[PBEsol] In3P2As [P-3m1]: enthalpy of formation = 0.0 eV per atom
[MACE-MPA-0 (machine-learned potential)] TiCa2SiO6 [P4/mmm], ε_[001] = -2.25%, uniaxial: total energy per atom referenced to zero strain = 4.629 meV/atom, uniaxial stress (+ tensile, − compressive) = -6.433 GPa
[PBEsol] Ge3Si3N8 [P-6], under biaxial strain of +1.2% in the (0001) plane (remark: without LO-TO splitting): maximum zone-center phonon frequency (no LO-TO splitting) = 955 cm^-1
[optB88-vdW] bismuth [P4/nmm]: electronic density of states near the Fermi level (within about 0.4 eV) = 0.596 states/eV per atom
[HSE06] Sb2Te3, sheet: theoretical minimum direct energy gap = 1.282 eV
[PBE] CoPt [Pm-3m]: electronic density of states near the Fermi level (within about 0.2 eV) = 1.615 states/eV per atom, spin polarisation near the Fermi level = -83.43 %, largest atomic spin magnetic moment = 1.933 Bohr magnetons; vs expt.: CoPt (CuAuI type, P4/mmm): ordered moment = 1.6 μB (for Co, atomically ordered)
[r2SCAN] AlGaIn2O6 [Cm], under biaxial strain of -3.6% in the (100) plane (remark: doubtful): harmonic average of the effective mass of holes over crystal directions = 1.534 mₑ
[PET-OMAD-S (machine-learned potential)] Y2Al2GeSi [C2/m], -1.5% biaxial strain in the (100) plane: total energy per atom referenced to zero strain = 5.680 meV/atom, average in-plane stress (σxx + σyy)/2 (tensile > 0) = -3.275 GPa
[PBE] TaRhIr2 [P4/mmm], on the lattice of TaRhCo2: electronic density of states near the Fermi level (within about 0.2 eV) = 0.310 states/eV per atom, mean Fermi velocity ⟨vF⟩ = 7.521 10⁵ m/s
[PBE+D3(BJ)] WMo2ReS8 [Pmm2]: distance from S to its farthest first-shell neighbor = 2.439 Å
[PBEsol] Mn2NdSi2 [I4/mmm], ε_[001] = +1%, uniaxial: average lateral strain = -0.290 %
[MACE-MPA-0 (machine-learned potential)] Zn2STe [P3m1]: lowest zone-centre optic mode frequency (negative when imaginary) = 53.36 cm^-1
[MACE-MPA-0 (machine-learned potential)] HfSnTiN3 [P3m1]: enthalpy of formation = -1.0 eV per atom
[PBE+U] Mn4TlLiO10 [Pm]: magnetic moment per atom = 0.8 μB/atom
[PBE0] GaInP2 [P-4m2], at the lattice parameters of InGaAs2: theoretical minimum direct energy gap = 1.944 eV; vs expt.: unstrained GaInP2 (alloy, F-43m): band gap = 1.9 eV (295 K)
[PBE] CoVSi [F-43m], under biaxial strain of -1% in the (001) plane (remark: doubtful): conduction-band effective mass = 0.32 mₑ